MgTe in P4/nmm; HSE06+D3; cell volume per atom 27 Å^3/atom [experiment: MgTe (P63mc): volume 32.42 Å³/atom (diffraction)]
CsPd2Si2 in I4/mmm; r²SCAN; ρ$_{calc}$ 5.27 g/cc; decomposition energy (negative if stable) 131 meV/atom; cohesive energy per atom 3.99 eV atom⁻¹; total DOS at the Fermi energy 0.42 per eV per atom
palladium monotelluride (PdTe) in R3m; r²SCAN; electrical resistivity at 300 K 33 micro-ohm cm [experiment: PdTe (NiAs-type hexagonal, P63/mmc): resistivity 61.7 μΩ cm (single crystal, 300 K, four-probe resistivity)]
RbCO$_2$N$_6$ in P$\bar{1}$; HSE06; calculated smallest direct gap 4.28 eV
ScSn$_4$ in Cmcm, wavelength: 633, thickness: 10; PBEsol, from the optical spectrum; Drude plasma energy ħω_p 5.68 eV
ZrBeP in P-6m2; a learned potential, which relaxed it where DFT didn't; MLIP-optimized volume 13.46 Å^3/atom; formation energy (MLIP relaxation, no DFT) -0.893 eV atom⁻¹; energy above hull after MLIP-only relaxation 138 meV/atom
Li$_5$VO$_2$F$_4$ in P$\bar{3}$m1; HSE06; calculated smallest direct gap 3.02 eV; ρ$_{calc}$ 3.18 g/cc
Y$_3$CuO$_6$ in P$\bar{1}$; r2SCANh; calculated electronic band gap 2.0 eV